La4In2O9 [P2_1/c] | HSE | calculated min. direct gap: 4.04 eV
SiTe2 [I-42d] | HSE | calculated min. direct gap: 2.22 eV
NdBO3 [R-3c] | r²SCAN (remark: 4f levels left out) | calculated min. direct gap: 5.25 eV
ZnBeTe2 [R3m] | HSE | calculated min. direct gap: 3.02 eV
Be2Ga4Sn2SiO14 [P1] | HSE | calculated min. direct gap: 4.51 eV | volumetric mass density: 5.91 g/cm^3 | energy above the convex hull of competing phases: 64 meV atom⁻¹
ZnIn6SiAs2Se9 [P3m1] | r2SCAN+rVV10 | calculated min. direct gap: 1.22 eV
PbLa2Te4 [I-42d] | HSE | calculated min. direct gap: 1.78 eV
SrCuScTe3 [Cmcm] | HSE | calculated min. direct gap: 1.22 eV
NH4GeBO4 [Pna2_1] | HSE | calculated min. direct gap: 6.33 eV
OI-TiO2 | HSE | calculated min. direct gap: 3.80 eV [expt.: band gap 3.2 eV (brookite, direct)]
HfZrCl8 [I-4m2] | HSE | calculated min. direct gap: 3.99 eV | calculated band gap in the presence of spin-orbit coupling: 3.90 eV
Sr2MgTeO6 [I4/m] | HSE | calculated min. direct gap: 4.58 eV
Zn2HfZrN4 [Pmc2_1] | r²SCAN | calculated min. direct gap: 3.16 eV
BaCa2Sn3Te3O18 [P312] | HSE | calculated min. direct gap: 4.75 eV
Ba2Sc2SnS6 [P-1] | HSE | calculated min. direct gap: 2.39 eV
NbVO4 [I41md] | HSE | calculated min. direct gap: 2.37 eV
YAlN2 [I-42d] | HSE | calculated min. direct gap: 4.13 eV
Na5Bi2Ti4Nb3O7F28 [P1] | r2SCANh | calculated min. direct gap: 5.13 eV | volumetric mass density: 3.82 g/cm^3
Ge3As2Te3 [R3m] | HSE | calculated min. direct gap: 0.49 eV
tripod kagome Nd3Mg2Sb3O14 | HSE (remark: 4f levels left out) | calculated min. direct gap: 4.72 eV
PdPtSe2 [Pmmm] | HSE | calculated min. direct gap: 0.76 eV | calculated band gap in the presence of spin-orbit coupling: 0.15 eV
SrFe2S3 [Pmc2_1] | r²SCAN | calculated min. direct gap: 1.12 eV
SrWMoO7 [P2_1/c] | r²SCAN | calculated min. direct gap: 4.31 eV
Ag2In2Mo9S11 [C2/c] | HSE | calculated min. direct gap: 1.28 eV | volumetric mass density: 5.82 g/cm^3 | energy above the convex hull of competing phases: 15 meV atom⁻¹
CdZn3S4 [P-43m] | r²SCAN | calculated min. direct gap: 2.29 eV [expt.: Cd0.25Zn0.75S (alloy, P63mc): band gap 3.2 eV (film, optical absorption)]
CsCu2VTe4 [C2] | HSE | calculated min. direct gap: 1.40 eV
RbCuO [R-3c] | r2SCAN+U | calculated min. direct gap: 1.62 eV
Rb4Re2O9 [P1] | r2SCAN0 | calculated min. direct gap: 5.06 eV | volumetric mass density: 4.74 g/cm^3 | energy above the convex hull of competing phases: 28 meV atom⁻¹
BiSnTe4 [P-3m1] | HSE | calculated min. direct gap: 0.48 eV
BaSr2PbTe4 [Pmmm] | HSE | calculated min. direct gap: 2.21 eV
AgGaSi2As4 [I-4] | HSE | calculated min. direct gap: 0.89 eV
wulfenite (PbMoO4) [I4_1/a] | HSE | calculated min. direct gap: 3.88 eV | calculated band gap in the presence of spin-orbit coupling: 3.59 eV